Computed values

At the HSE06 hybrid DFT level, CsCu2NbSe4 [Ama2] shows an average volume per atom of 29.2 A^3/atom.

According to r²SCAN+rVV10, Ta35AgTe5Se5 [P2] has an average volume per atom of 19.9 A^3/atom.

At the r²SCAN+rVV10 level, RbIn(CO3)(OH)2 [Cmcm] shows an average volume per atom of 12.7 A^3/atom.

At the r2SCAN meta-GGA level, terbium iron silicide (Tb2FeSi2) [C2/m] shows an average volume per atom of 19.6 A^3/atom. As measured, it has a volume of 19.24 Å³/atom (diffraction).

At the r2SCAN meta-GGA level, Sc2Mn3Co intermetallic [C2/m] shows an average volume per atom of 15.5 A^3/atom.

At the r2SCAN meta-GGA level, Sr2Ti2Sb2OF2 [I4/mmm] shows an average volume per atom of 19.8 A^3/atom.

According to r2SCAN meta-GGA, Cs8Sn7MoI8O48 [C2] has an average volume per atom of 18.6 A^3/atom.

At the r2SCAN meta-GGA level, Ag2CdSiSe2S2 [C2] shows an average volume per atom of 23.9 A^3/atom.